In experiments on AlN (wurtzite, P63mc), the electron affinity is 1.9 eV (298 K). When layered hexagonal aluminum nitride (112̄0) (9.9 Å thin film) is calculated with HSE06@PBE, the conduction band minimum below the vacuum level is 2.29 eV.
When V_W (q = 0) in a sheet of ordered Mo₀.₅W₀.₅S₂ (simulation box of 36 atoms) is calculated with PBEsol, the conduction band minimum below the vacuum level is 5.49 eV.
When Zr₄CAs₄ (100) in I4/mmm, tetragonal (4.6 Å thin film) is calculated with PBEsol, the conduction band minimum below the vacuum level is 3.78 eV.
In experiments on PbSe (Fm-3m), the electron affinity is 4.2 eV. We ran HSE06@PBE on the (001) surface of rock-salt PbSe in Fm-3m (9.2 Å film) and found that its conduction band minimum below the vacuum level is 3.57 eV.
We ran r2SCAN on ordered Al₀.₇₅In₀.₂₅N (010) in Cm, monoclinic (4.8 Å thin film) and found that its conduction band minimum below the vacuum level is 3.89 eV.
We ran PBEsol on InAlS₃ (112̄0) in R3c, rhombohedral (9.5 Å thin film) and found that its conduction band minimum below the vacuum level is 4.88 eV.
In the lab, NaBr (Fm-3m) shows an electron affinity of 0.4 eV (experimental parameter quoted from the review by Poole et al.). When NaCl-type sodium bromide (001) (11.8 Å thin film) is calculated with r2SCAN, the conduction band minimum below the vacuum level is 1.58 eV.
When BiInS₃ (010) in P2₁/m, monoclinic (5.8 Å thin film) is calculated with PBEsol, the conduction band minimum below the vacuum level is 4.28 eV.